Calculated properties

Within hybrid DFT (HSE06), As substituting for Si (next to 3 Ge and 1 Si) in SnGe7Si4 in Pm (25% As) is found to have a calculated occupied-unoccupied gap of 0.000 eV. monoclinic ordered Mg0.5Hg0.5Se (010) in #8 (4.3 Å thick film) was studied in DFT (LDA), where its E_vac − E_CBM equals 4.0 eV. Within DFT (r2SCAN), the (100) surface of NaMg2AlS4 in I-42m (12.0 Å film) is found to have a surface energy of 0.8 J/m². Within LDA+U, delafossite LaCuO2 in R-3m is found to have a calculated E_gap of 3.1 eV. Within HISS, cubic TaIrZn2 (110) in #216 (10.9 Å thick film) is found to have a vacuum work function of 4.7 eV. orthorhombic antimony selenide was studied in r2SCAN+D3(BJ), where its volume per atom equals 28 Å³/atom. When Sb2Se3 (Pnma) is measured, the volume is 26.92 Å³/atom (diffraction). Within PBEsol+DMFT, monoclinic NbAsTe in #12 is found to have a largest screened d-shell local moment in the paramagnetic phase of 0.134 Bohr magnetons, an instantaneous d-shell moment (maximum over sites) of 1.723 Bohr magnetons and a mass enhancement factor of 1.074. Within DFT (LDA), the Ga_Pt defect (next to 3 Cu and 9 Pt) in hexagonal Pt6Pd2Cu in #187 (16.7% Ga-doped) is found to have a mean density of states in a window of roughly ±0.4 eV centred on EF of 1.064 states/eV per atom. The (010) surface of TiPt2 in Immm (11.3 Å film) was studied in HSE03+SOC, where its mean density of states in a window of roughly ±0.2 eV centred on EF equals 0.647 states/eV per atom. The N_O defect (5-fold site) in orthorhombic cesium iodate in #31 (substituted fraction x = 1/18) was studied in DFT (r2SCAN), where its ΔE_sub equals 4.8 eV. The Pt_Li defect in orthorhombic Cs2LiPO4 in #36 (substituted fraction x = 1/4) was studied in r2SCAN+D3(BJ)-ATM (remark: doubtful: it includes the strain energy of another functional's geometry), where its ΔE_sub equals 6.0 eV. monoclinic LaYSc2Cu4O8 in #12 was studied in DFT (PBEsol) (remark: doubtful: it relaxed to a cell whose proportions differ from the given one's by over 8%), where its energy of mixing ΔE_mix (reference states: YScCu2O4 and LaScCu2O4, both in space group P-3m1) equals 0.358 meV/atom and its direction-averaged hole mass mh (harmonic mean) equals 1.746 m₀. Cs2IrCl4I2 in I4/mmm was studied in DFT (LDA), where its mean density of states in a window of roughly ±0.4 eV centred on EF equals 0.886 states/eV per atom, its electron spin polarization in an energy window around EF equals -10.43 % and its largest local spin magnetic moment μ_spin equals 0.332 Bohr magnetons. Within hybrid DFT (HSE06), the V_In⁰ defect in tetragonal LiCuIn2Se4 in #121 (32-atom simulation cell, with respect to the elemental phases) (remark: doubtful: it includes the strain energy of another functional's geometry) is found to have a defect formation energy of 4.8 eV. The Ti_Zn⁰ defect in tetragonal TiRh5Zn2 in #139 (32-atom simulation cell, with respect to the elemental phases) was studied in r2SCAN+SOC (remark: doubtful: it includes the strain energy of another functional's geometry), where its defect formation energy equals -1.2 eV. Within r2SCAN+D4, double perovskite Sr2LuBiO6 (010) (5.9 Å thick film) is found to have a surface energy of 1.3 J/m².